Q: What does r²SCAN give for Sc2Cd3In3 (Pmmm)?
A: The formation energy is -0.36 eV atom⁻¹.

Q: What does r2SCAN+rVV10 give for Ba4BiAsO (I4mm)?
A: The formation energy is -1.77 eV atom⁻¹.

Task: estimate the PBE0 result for CaY2O4 (Pnma).
Answer: formation energy -3.47 eV atom⁻¹

Q: What does r2SCAN+U give for Li3V5O10 (P-1)?
A: The formation energy is -2.45 eV atom⁻¹.

Q: What does r2SCAN+rVV10 give for Tl3Pb4Bi (Pmna)?
A: The formation energy is 0.00 eV atom⁻¹.

Q: What does r²SCAN give for cubic perovskite SrGeO3?
A: The formation energy is -2.44 eV atom⁻¹.

Task: estimate the rev-vdW-DF2 result for 1T-TiS2 (P-3m1).
Answer: formation energy -1.40 eV atom⁻¹
As measured, it has a formation enthalpy of -97.3 kcal/mol (α, 298 K).

Q: What does r2SCAN+U give for Mg6NiO8 (Fm-3m)?
A: The formation energy is -2.63 eV atom⁻¹.

Task: estimate the r²SCAN result for Ce3IrI3 (I4132).
Answer: formation energy -1.37 eV atom⁻¹

Q: What does vdW-DF3-opt2 give for NbTe2 (P63mc)?
A: The formation energy is -0.44 eV atom⁻¹.

Q: What does rev-vdW-DF2 give for cubic RbMgF3?
A: The formation energy is -3.41 eV atom⁻¹.

Q: What does r²SCAN give for Dy4Ni3Ir (Pmm2)?
A: The formation energy is -0.56 eV atom⁻¹.

Q: What does r²SCAN give for LaAl4 (I4/mmm)?
A: The formation energy is -0.38 eV atom⁻¹.
Experiment gives LaAl4 (phase not stated) a formation enthalpy of -42.2 kcal/mol (298 K).

Task: estimate the r2SCAN+rVV10 result for Zr2Nb2C3 (C2/m).
Answer: formation energy -0.86 eV atom⁻¹

Task: estimate the r²SCAN result for Cu2InGaTe4 (I-42m).
Answer: formation energy -0.35 eV atom⁻¹

Q: What does optB86b-vdW give for SiS2 (P21/c)?
A: The formation energy is -0.67 eV atom⁻¹.
Measurements on SiS2 (Ibam) find a formation enthalpy of -250 kJ/mol (298 K, thermochemical tables).

Task: estimate the r2SCAN+rVV10 result for CaSc2S4 (Pnma).
Answer: formation energy -2.30 eV atom⁻¹

Task: estimate the r²SCAN result for Cu5GeP (P4/mmm).
Answer: formation energy -0.02 eV atom⁻¹

Q: What does PBEsol give for La2Ni3Ga (P63/mmc)?
A: The formation energy is -0.38 eV atom⁻¹.

Q: What does r²SCAN give for Co7NiSi16 (Fm-3m)?
A: The formation energy is -0.41 eV atom⁻¹.

Q: What does r²SCAN give for MgZr4C3 (P63/mmc) (no spin)?
A: The formation energy is -0.79 eV atom⁻¹.

Task: estimate the r2SCAN+rVV10 result for Ba2Bi (I4/mmm).
Answer: formation energy -1.01 eV atom⁻¹

Task: estimate the r2SCAN+rVV10 result for ZrSe3 (P21/m).
Answer: formation energy -1.24 eV atom⁻¹

Task: estimate the r2SCAN+rVV10 result for HoMgFe2Co2 (Imm2).
Answer: formation energy -0.06 eV atom⁻¹

Task: estimate the r²SCAN result for Rb3InSb2 (Ibam).
Answer: formation energy -0.57 eV atom⁻¹

Task: estimate the r2SCAN+rVV10 result for ZrTe4 (P21/m).
Answer: formation energy -0.65 eV atom⁻¹

Q: What does r²SCAN give for zircon-type ScAsO4?
A: The formation energy is -2.46 eV atom⁻¹.

Q: What does r2SCAN+rVV10 give for α-RhBi2?
A: The formation energy is -0.23 eV atom⁻¹.

Q: What does r²SCAN give for TiV3Ga2C2 (P3m1)?
A: The formation energy is -0.65 eV atom⁻¹.

Task: estimate the r²SCAN result for Ti3Ga3C (Fd-3m).
Answer: formation energy -0.58 eV atom⁻¹

Task: estimate the r²SCAN result for ZnIn2SnP4 (I-4).
Answer: formation energy -0.32 eV atom⁻¹

Q: What does r2SCAN+rVV10 give for CeSiBO5 (P31)?
A: The formation energy is -3.25 eV atom⁻¹.